First-principles data

With r2SCAN+D3(BJ), we obtain for AlSeCl7 (P1) (at 4 GPa) a V/N of 22.5 Å³/atom. When AlSeCl7 (P1) at ambient pressure is measured, the volume is 28.02 Å³/atom (diffraction). Calculations on CaBi2HfO6 (R3) with BEEF-vdW (remark: doubtful) yield a hole conductivity effective mass (directional harmonic mean) of 2.879 m₀. With DFT-LDA, we obtain for As2 Ca1 Ga2 O7 (R32) a formation energy per atom of -2.13 eV per atom. Calculations on Li1 P1 Pd1 (F4̄3m) with r2SCAN meta-GGA yield a formation energy per atom of -0.54 eV per atom. With r2SCAN+D4, we obtain for CsK4Cl5 (Immm) a static dielectric constant ε0 of 5.5. With HSE06 hybrid DFT, we obtain for Ir2PdLi3 (Cmmm) a lowest zone-centre optic mode frequency (negative when imaginary) of -50.48 cm-1. With rev-vdW-DF2, we obtain for Au2 Ba1 Ga1 Ge1 (F222) a V/N of 23.6 Å³/atom. Calculations on Rh2O3(II)-type Ga₂O₃ ((100) in-plane biaxial strain of +2%) with r2SCAN meta-GGA yield a ΔE vs. the undeformed cell of 7.766 meV atom⁻¹ and a direction-averaged in-plane stress σip (positive for tension) of 6.457 GPa. Calculations on As2 Be1 P1 Pb2 Sb1 Zn1 (P1) with DFT-LDA yield a density of states within about 0.4 eV of the Fermi energy of 0.149 states/eV per atom. With MACE-MPA-0 (machine-learned potential), we obtain for Fe1 N1 Sr1 (P4/nmm) (remark: doubtful: it relaxed to a cell whose proportions differ from the given one's by over 8%) an elastic stiffness constant C11 of 118.4 GPa, an elastic stiffness constant C12 of 63.45 GPa, an elastic stiffness constant C13 of 30.30 GPa, an elastic stiffness constant C33 of 126.4 GPa and an elastic stiffness constant C44 of -508.4 GPa. With r2SCAN meta-GGA, we obtain for In1 N2 Sc1 (Pmma) (remark: doubtful: it includes the strain energy of another functional's geometry) a formation energy per atom of -1.02 eV per atom. Calculations on Ti3VC3N (Amm2) with DFT (PBEsol) yield a lowest zone-centre optic mode frequency (negative when imaginary) of 217.6 cm-1, a λe-ph of 0.444 and a 300 K electron mean free path of 5.490 nm.